[PET-OMAD-S (machine-learned potential)] collapsed tetragonal CaFe2As2 (space group I4/mmm): modulus of rigidity (Hill average) = 62.09 GPa, E_VRH = 153.1 GPa, elastic modulus C11 = 205.2 GPa, elastic modulus C12 = 57.58 GPa, elastic modulus C13 = 59.00 GPa, elastic modulus C33 = 123.1 GPa
[GGA-PBEsol] K2Te (space group Fm-3m), at 4.5 gigapascals: modulus of rigidity (Hill average) = 4.82 GPa, E_VRH = 13.78 GPa, elastic modulus C11 = 39.60 GPa, elastic modulus C12 = 29.14 GPa, elastic modulus C44 = 4.57 GPa
[GGA-PBEsol] w-BN (space group P63mc): modulus of rigidity (Hill average) = 389.2 GPa, E_VRH = 873.6 GPa, elastic modulus C11 = 949.3 GPa, elastic modulus C12 = 139.3 GPa, elastic modulus C13 = 61.22 GPa [experiment: BN (hexagonal, P63/mmc): Young's modulus 33.8 GPa (ceramic, 298 K, hot-pressed, perpendicular to pressing direction); BN (zincblende, F-43m): shear modulus 410 GPa (ceramic, resonance ultrasound spectroscopy with micromechanics correction)]
[GGA-PBEsol] MgZn3O4 (space group Pm-3m): modulus of rigidity (Hill average) = 82.47 GPa, E_VRH = 214.7 GPa, highest Gamma-point phonon wavenumber of the calculated cell = 474.6 cm^-1, enthalpy of mixing ΔH_mix from the Fm-3m end members MgO and ZnO = -6.230 meV/atom, ν_VRH = 0.302, longitudinal wave velocity of the polycrystalline aggregate = 6.896 km s⁻¹
[r²SCAN] HfNbC2 (space group P4/mmm), 1 + 1 superlattice: modulus of rigidity (Hill average) = 212.2 GPa, E_VRH = 507.5 GPa, isotropically averaged Drude plasma energy = 6.203 eV, basal-plane Drude plasma energy ħω_p = 5.951 eV, c-axis Drude plasma frequency = 6.679 eV, direction-averaged resistivity scaling figure of merit (ρ_0λ) = 10.15 10⁻¹⁶ Ω m²
[PET-OMAD-S (machine-learned potential)] In2GaAlSb4 (space group P-42m): modulus of rigidity (Hill average) = 23.22 GPa, E_VRH = 59.20 GPa, elastic modulus C11 = 63.74 GPa, elastic modulus C12 = 33.03 GPa, elastic modulus C13 = 33.98 GPa, elastic modulus C33 = 65.21 GPa
[PET-OMAD-S (machine-learned potential)] CuAu-I-type Ga2SbAs: modulus of rigidity (Hill average) = 32.72 GPa, E_VRH = 81.54 GPa, highest Gamma-point phonon wavenumber of the calculated cell = 236.8 cm^-1, enthalpy of mixing ΔH_mix from the F-43m end members GaSb and GaAs = 23.11 meV/atom, ν_VRH = 0.246, longitudinal wave velocity of the polycrystalline aggregate = 4.216 km s⁻¹
[PET-OMAD-S (machine-learned potential)] TlBiS2 (space group R-3m): modulus of rigidity (Hill average) = 21.75 GPa, E_VRH = 55.83 GPa, elastic modulus C11 = 77.81 GPa, elastic modulus C12 = 23.84 GPa, elastic modulus C13 = 31.88 GPa, elastic modulus C33 = 57.87 GPa
[GGA-PBEsol] antifluorite Mg2Si: modulus of rigidity (Hill average) = 46.31 GPa, E_VRH = 109.2 GPa, elastic modulus C11 = 119.2 GPa, elastic modulus C12 = 25.29 GPa, elastic modulus C44 = 45.88 GPa, ν_VRH = 0.178 [experiment: shear modulus 47.6 GPa (Voigt average from measured stiffnesses), Young's modulus 120 GPa (antifluorite), C11 121 GPa (single crystal, 298 K, adiabatic), C12 22 GPa, C44 46.4 GPa (300 K), Poisson's ratio 0.18]
[SevenNet-l3i5 (machine-learned potential)] Cu3LaAl2O6 (space group C2/m): modulus of rigidity (Hill average) = 54.38 GPa, E_VRH = 143.9 GPa, highest Gamma-point phonon wavenumber of the calculated cell = 735.1 cm^-1, ν_VRH = 0.323, longitudinal wave velocity of the polycrystalline aggregate = 6.234 km s⁻¹, transverse acoustic velocity v_T in polycrystalline form = 3.184 km s⁻¹
[GGA-PBEsol] NaH (space group Fm-3m): modulus of rigidity (Hill average) = 20.41 GPa, E_VRH = 47.83 GPa, elastic modulus C11 = 47.96 GPa, elastic modulus C12 = 12.42 GPa, elastic modulus C44 = 22.40 GPa
[WC] KYS2 (space group R-3m): modulus of rigidity (Hill average) = 30.41 GPa, E_VRH = 75.00 GPa, elastic modulus C11 = 97.82 GPa, elastic modulus C12 = 25.73 GPa, elastic modulus C13 = 24.97 GPa
[PET-OMAD-S (machine-learned potential)] SrMg2Sb2 (space group P-3m1): modulus of rigidity (Hill average) = 25.41 GPa, E_VRH = 62.45 GPa, elastic modulus C11 = 74.70 GPa, elastic modulus C12 = 25.29 GPa, elastic modulus C13 = 21.62 GPa, elastic modulus C33 = 61.14 GPa
[PET-OMAD-S (machine-learned potential)] cubic BaF2: modulus of rigidity (Hill average) = 22.16 GPa, E_VRH = 59.56 GPa, elastic modulus C11 = 91.61 GPa, elastic modulus C12 = 49.42 GPa, elastic modulus C44 = 22.91 GPa, highest Gamma-point phonon wavenumber of the calculated cell = 307.3 cm^-1 [experiment: shear modulus 25 GPa (cubic, polycrystal, 293 K), Young's modulus 65.6 GPa (295 K, Hill average of single-crystal elastic constants), C11 91.99 GPa (single crystal, 298 K), C12 40 GPa (300 K), C44 25.4 GPa (single crystal, 300 K, adiabatic)]
[GGA-PBEsol] zinc-blende AlP (space group F-43m), -1.2% (001) biaxial strain: modulus of rigidity (Hill average) = 45.81 GPa, E_VRH = 117.7 GPa, strain energy E_s = 2.398 meV/atom, mean in-plane stress (negative in compression) = -1.578 GPa, ν_VRH = 0.285
[GGA-PBEsol] BaAlSiH (space group P3m1): modulus of rigidity (Hill average) = 41.28 GPa, E_VRH = 98.52 GPa, elastic modulus C11 = 136.1 GPa, elastic modulus C12 = 33.40 GPa, elastic modulus C13 = 27.52 GPa
[PET-OMAD-S (machine-learned potential)] B2 RhAl, at 3 gigapascals: modulus of rigidity (Hill average) = 104.8 GPa, E_VRH = 268.3 GPa, elastic modulus C11 = 318.8 GPa, elastic modulus C12 = 146.5 GPa, elastic modulus C44 = 119.3 GPa, ν_VRH = 0.281
[PET-OMAD-S (machine-learned potential)] rhombohedral Sb: modulus of rigidity (Hill average) = 25.07 GPa, E_VRH = 61.80 GPa, elastic modulus C11 = 82.67 GPa, elastic modulus C12 = 25.00 GPa, elastic modulus C13 = 23.49 GPa, elastic modulus C33 = 48.49 GPa [experiment: shear modulus 20 GPa (trigonal), Young's modulus 77.9 GPa (298 K), C11 99.4 GPa (295 K, quoted from Pace et al.), C12 32.2 GPa (α-As type), C13 29.2 GPa (single crystal, 295 K), C33 42.73 GPa (single crystal, 298 K)]
[SevenNet-0 (machine-learned potential)] AuBaAs (space group P-6m2): modulus of rigidity (Hill average) = 17.34 GPa, E_VRH = 46.36 GPa, elastic modulus C11 = 88.58 GPa, elastic modulus C12 = 52.28 GPa, elastic modulus C13 = 28.83 GPa, elastic modulus C33 = 53.97 GPa
[GGA-PBEsol] Ca2NH (space group R-3m): modulus of rigidity (Hill average) = 40.86 GPa, E_VRH = 98.43 GPa, elastic modulus C11 = 143.8 GPa, elastic modulus C12 = 34.20 GPa, elastic modulus C13 = 22.18 GPa
[PET-OMAD-S (machine-learned potential)] omega-Ti, at 6 gigapascals: modulus of rigidity (Hill average) = 57.76 GPa, E_VRH = 151.2 GPa, elastic modulus C11 = 227.1 GPa, elastic modulus C12 = 99.45 GPa, elastic modulus C13 = 72.97 GPa, elastic modulus C33 = 238.9 GPa [experiment: Ti (P6/mmm) at ambient pressure: shear modulus 60 GPa (polycrystal, resonant ultrasound), Young's modulus 152 GPa (polycrystal, resonant ultrasound), C11 178.9 GPa (300 K, measured polycrystal stiffness), C12 90.2 GPa (300 K, measured polycrystal stiffness), C13 60.8 GPa (300 K, measured polycrystal stiffness), C33 228.4 GPa (300 K, measured polycrystal stiffness)]
[PET-OMat-S (machine-learned potential)] TaNbN2 (space group P-6m2), (1+1) SL: modulus of rigidity (Hill average) = 218.0 GPa, E_VRH = 536.5 GPa, elastic modulus C11 = 615.7 GPa, elastic modulus C12 = 192.0 GPa, elastic modulus C13 = 151.7 GPa, elastic modulus C33 = 770.8 GPa
[PET-OMAD-S (machine-learned potential)] Sn7Si (space group P-43m): modulus of rigidity (Hill average) = 17.65 GPa, E_VRH = 46.64 GPa, highest Gamma-point phonon wavenumber of the calculated cell = 296.3 cm^-1, mixing enthalpy (reference states: Sn and Si, both in space group Fd-3m) = 52.42 meV/atom, ν_VRH = 0.321, Vickers hardness predicted by an empirical model = 2.665 GPa
[PET-OMAD-S (machine-learned potential)] cubic SrCl2, at 1 gigapascals: modulus of rigidity (Hill average) = 15.82 GPa, E_VRH = 42.15 GPa, elastic modulus C11 = 77.73 GPa, elastic modulus C12 = 23.82 GPa, elastic modulus C44 = 10.91 GPa, ν_VRH = 0.332 [experiment: SrCl2 (Fm-3m) at ambient pressure: C11 70.2 GPa, C12 16.4 GPa (195 K, ultrasonic pulse echo), C44 9.72 GPa, Poisson's ratio 0.292; SrCl2 (fluorite, Fm-3m) at ambient pressure: shear modulus 16.1 GPa]